Task: estimate the rVV10 result for Fe substituting for Se (site 1 of 2) in beta-SeO2 (Pmc21) (25% Fe).
Answer: calculated widest gap near the Fermi level 0.424 eV and calculated gap between filled and empty levels 0.424 eV

Task: estimate the SCAN0 result for pyrochlore indium germanate.
Answer: calculated widest gap near the Fermi level 4.165 eV and calculated gap between filled and empty levels 4.165 eV
Experiment gives In2Ge2O7 (C2/m) a band gap of 4.43 eV.

Task: estimate the r2SCAN+D4 result for Al2 O7 Rb2 Sb2 (P3̄m1).
Answer: calculated widest gap near the Fermi level 3.982 eV and calculated gap between filled and empty levels 3.982 eV

Task: estimate the GGA-PBEsol result for Ge3 N8 Zr3 (Imm2).
Answer: calculated widest gap near the Fermi level 0.791 eV and calculated gap between filled and empty levels 0.791 eV

Q: What does HSE12s give for Ca1 Li1 Sb1 (Pnma)?
A: The calculated widest gap near the Fermi level is 1.175 eV and the calculated gap between filled and empty levels is 1.175 eV.

Q: What does HSE give for Bi1 K4 Rb2 Sb1 (P6̄m2)?
A: The calculated widest gap near the Fermi level is 0.506 eV and the calculated gap between filled and empty levels is 0.506 eV.

Q: What does HSE give for a Pt substitutional on Mn in namansilite (NaMnSi₂O₆) (1 of 4 replaced)?
A: The calculated widest gap near the Fermi level is 2.166 eV, the calculated gap between filled and empty levels is 2.166 eV, the net spin moment of the cell is 13 μB and the largest spin moment on one atom is 4.357 μB.

Task: estimate the GGA-PBEsol result for Mg substituting for Tl (site 1 of 2) in FrTl3I4 (Cmmm) (1 in 12).
Answer: calculated widest gap near the Fermi level 2.298 eV and calculated gap between filled and empty levels 0.000 eV

Task: estimate the HSE result for a Nb substitutional on vanadium in Ca1 O5 V2 (Pmmn) (12.5% Nb substitution) (remark: not the ground state; doubtful).
Answer: calculated widest gap near the Fermi level 2.613 eV

Task: estimate the HSE result for Al1 As3 B1 Ga1 (Pm).
Answer: calculated widest gap near the Fermi level 1.322 eV and calculated gap between filled and empty levels 1.322 eV

Task: estimate the LDA result for a nanosheet of Cl6 Cu2 Sn1.
Answer: calculated widest gap near the Fermi level 2.773 eV and calculated gap between filled and empty levels 0.901 eV

Task: estimate the GW (G0W0@HSE06) result for a P substitutional on Mg in rock-salt magnesium selenide (1 of 16 replaced) (remark: doubtful).
Answer: calculated widest gap near the Fermi level 1.480 eV
In the lab, undoped MgSe (zinc blende, F-43m) shows a band gap of 4.05 eV (300 K).

Task: estimate the r²SCAN result for a Mg substitutional on Cr (4-fold site) in Ca2 Cr2 O5 (Cm) (1 of 8 replaced) (remark: not the ground state).
Answer: calculated widest gap near the Fermi level 0.502 eV and calculated gap between filled and empty levels 0.502 eV

Q: What does r2SCAN+D3(BJ)-ATM give for a Sb substitutional on S in Ag2 Cu2 S4 Ti1 (I4̄2m) (1 of 16 replaced)?
A: The calculated widest gap near the Fermi level is 1.223 eV and the calculated gap between filled and empty levels is 0.000 eV.

Q: What does LC-ωPBE+SOC give for an Al substitutional on Ga (next to 4 Sb) in As2 Ga7 P2 Sb3 (P1) (1 of 14 replaced)?
A: The calculated widest gap near the Fermi level is 5.143 eV and the calculated gap between filled and empty levels is 5.143 eV.

Task: estimate the HSE result for Ge substituting for Al in Sr2AlNbO6 (Fm-3m) (1 in 4).
Answer: calculated widest gap near the Fermi level 4.262 eV and calculated gap between filled and empty levels 0.000 eV

Task: estimate the HISS result for Br5 K2 Ni1 (I4mm) (remark: doubtful).
Answer: calculated widest gap near the Fermi level 1.716 eV

Task: estimate the DD-RSH-CAM result for Ga4N3P (I-42m).
Answer: calculated widest gap near the Fermi level 1.756 eV and calculated gap between filled and empty levels 1.756 eV

Task: estimate the HSE12 result for Fe1 O8 Sb1 Sr4 (Cmmm) (remark: not the ground state).
Answer: calculated widest gap near the Fermi level 4.025 eV, calculated gap between filled and empty levels 4.025 eV and largest spin moment on one atom 4.210 μB

Q: What does r²SCAN give for a neutral K-site vacancy in Ag1 K1 P1 Rb1 (P2₁/m) (cell size N_atoms = 32)?
A: The calculated widest gap near the Fermi level is 1.409 eV and the calculated gap between filled and empty levels is 0.000 eV.

Task: estimate the DSH result for Bi substituting for As (site 4 of 5) in Ga7AlP3As5 (Cm) (1 in 10).
Answer: calculated widest gap near the Fermi level 1.455 eV and calculated gap between filled and empty levels 1.455 eV

Q: What does HSE give for Al5 As3 Sb2 (Cm)?
A: The calculated widest gap near the Fermi level is 1.331 eV and the calculated gap between filled and empty levels is 1.331 eV.

Q: What does DD-r2SCANH give for a Pd substitutional on Hg in hexagonal mercuric oxide (1 of 12 replaced)?
A: The calculated widest gap near the Fermi level is 1.965 eV and the calculated gap between filled and empty levels is 1.965 eV.
In the lab, undoped HgO (Pnma) shows a band gap of 1.9 eV (powder).

Q: What does HSE give for As5 Ga5 In1 P1 (P2)?
A: The calculated widest gap near the Fermi level is 1.247 eV and the calculated gap between filled and empty levels is 1.247 eV.